With GFN1-xTB (tight binding), we obtain for In5BN6 [#8] a mean atomic volume of 15 A^3/atom.
In the lab, InSb (zinc blende, F-43m) shows a highest zone-centre phonon of 180 cm⁻¹ (Raman spectroscopy). With MACE-MPA-0 (machine-learned potential), we obtain for wurtzite InSb (remark: without LO-TO splitting) a highest Γ-point phonon frequency of 173 cm⁻¹.